Simulation summary

compound	symmetry	system	measured	functional	remark	result
tetragonal ZnMnGe	P4/nmm	-	-	PET-OMat-S (machine-learned potential)	not the ground state	bulk modulus 107 GPa
Co3Ir3Al5Ge	Cmm2	-	-	MACE-MPA-0 (machine-learned potential)	-	volume 12.7 Å³/atom
monoclinic TiAl5TaFe2	Cm	-	-	PET-OMat-S (machine-learned potential)	-	lowest optical phonon at the zone centre (negative if imaginary) 67.11 cm⁻¹
hexagonal Mg2AgAl	P6_3/mmc	-	-	SevenNet-l3i5 (machine-learned potential)	-	lowest optical phonon at the zone centre (negative if imaginary) 28.59 cm⁻¹
trigonal ZrAs2O6F2	P-3m1	+1.2% uniaxial strain along [0001]	-	HSE06+D3	-	calculated band gap 5.89 eV
monoclinic CdSn2O2I2	C2/m	-	-	LDA	-	volume 22.9 Å³/atom
tetragonal Cs5AuO2Se	P4/mmm	-	-	HSE06	-	calculated band gap 2.31 eV
cubic Hf3InN	Pm-3m	-	-	PET-OMAD-S (machine-learned potential)	-	longitudinal speed of sound in a polycrystal 4.142 km/s; transverse speed of sound in a polycrystal 2.057 km/s; elastic Debye temperature 266.2 K
tetragonal AgCrRh2	P4/mmm	-	-	PBEsol+DMFT	-	largest lasting moment of a d shell in the paramagnet 0.779 μB; largest instantaneous moment of a d shell 2.226 μB; mass enhancement of the quasiparticles 1.448
WCoRu3	Cm	-	-	vdW-DF	-	density of states within about 0.2 eV of the Fermi level 1.011 states/eV per atom
orthorhombic ordered Sn0.25Ge0.75Se0.75Te0.25	Amm2	+1% biaxial strain in the (100) plane	-	HSE06	-	onset of strong absorption (10 per μm) 1.162 eV; reflectance at 589 nm 61.75 %; refractive index at 589 nm 5.346; extinction coefficient at 589 nm 3.954; refractive index at 193 nm 1.268; extinction coefficient at 193 nm 1.891
trigonal PbCd2SSe2	P3m1	-	-	mBEEF	doubtful: it includes the strain energy of another functional's geometry	energy of formation -0.51 eV/atom
Li2CdSi	Fm-3m	-	-	PBEsol	-	energy of formation -0.16 eV/atom
triclinic NaInP	P-1	-	-	HLE16	-	mean electron mass 0.24 m_e
rhombohedral Tl4MnSnF12	R-3m	+1% biaxial strain in the (0001) plane, other dimensions held	-	r²SCAN	-	hole mass (harmonic mean over directions) 2.221 m_e; largest spin moment on one atom 2.770 μB; energy relative to the unstrained cell -0.154 meV/atom; mean in-plane stress, positive in tension 0.490 GPa
monoclinic AgAuCu4	C2/m	-0.5% uniaxial strain along [010]	-	r²SCAN	-	longest distance from Cu to its first shell of neighbours 2.868 Å; mean transverse strain 0.226 %
FeCo4Pt	P6/mmm	+1.5% shear strain between [0001] and [11-20]	-	r2SCAN+rVV10	-	spin polarisation near the Fermi level -63.68 %; largest spin moment on one atom 3.049 μB; energy relative to the unstrained cell 0.150 meV/atom; shear stress 0.209 GPa
cubic Pb2FeNbO6	Fm-3m	-	-	PBEsol	not the ground state	net moment 0.48 μB/atom
rhombohedral InBiSe2	R3m	+1.5% uniaxial strain along [1-100]	-	r2SCAN+rVV10	-	lattice constant c 23.30 Å; density 6.810 g/cm³; mean distance to the nearest neighbour 2.960 Å; shortest distance from Se to its first shell of neighbours 2.894 Å; longest distance from Se to its first shell of neighbours 3.043 Å; mean transverse strain -0.497 %
orthorhombic Cu2PbS2Te	Imm2	at 1.5 GPa	-	LDA	-	density of states within about 0.2 eV of the Fermi level 0.707 states/eV per atom
tetragonal ferric antimonate	I4_1md	spins alternating (001) planes	-	mBEEF	doubtful: it includes the strain energy of another functional's geometry	energy relative to the ferromagnetic start -454.7 meV per Fe atom
triclinic C16H11ClO	P1	+1.5% uniaxial strain along [010]	unstrained C16H11ClO (P1): volume 10.22 Å³/atom (100 K, diffraction)	r2SCAN+rVV10	-	volume 9.8 Å³/atom
PtCu8	I4/mmm	-	-	OFR2	-	density of states within about 0.2 eV of the Fermi level 0.301 states/eV per atom
orthorhombic NbW3Mo	Fmm2	-	-	PBEsol	-	density of states within about 0.2 eV of the Fermi level 0.447 states/eV per atom
orthorhombic Rb2GeClBr3	Immm	-	-	HSE06	-	calculated smallest direct gap 1.724 eV; median energy of the optical transitions 6.071 eV
delafossite copper indium oxide	R-3m	+1.5% shear strain between [1-100] and [11-20]	-	PBEsol	doubtful	hole mass (harmonic mean over directions) 2.889 m_e
monoclinic CoPd2IrGe8	C2	-	-	LDA	-	volume 15.8 Å³/atom
C11b niobium disilicide	-	-	NbSi2 (hexagonal, P6222): formation enthalpy -138.1 kJ/mol, or -0.4771 eV/atom (298 K)	PET-OMat-S (machine-learned potential)	-	energy of formation -0.42 eV/atom
tetragonal bismuth orthogermanate	I4/mmm	+4.5% uniaxial strain along [110]	unstrained Bi4Ge3O12 (phase not stated): density 7.13 g/cm³ (cubic)	r2SCAN+D3(BJ)	-	lattice constant a 3.792 Å; lattice constant c 31.75 Å; density 9.068 g/cm³; mean distance to the nearest neighbour 2.006 Å; shortest distance from O to its first shell of neighbours 1.742 Å; longest distance from O to its first shell of neighbours 2.286 Å
tetragonal Hf2NbGe2	P4/mbm	-	-	TPSS	-	calculated band gap 0.00 eV
monoclinic ordered NbMo0.5W0.5Se4	Pm	+1% biaxial strain in the (001) plane	-	rSCAN	-	calculated band gap 0.00 eV
monoclinic Y2CoMnCSi2	Cm	-	-	PBEsol	-	energy of formation -0.77 eV/atom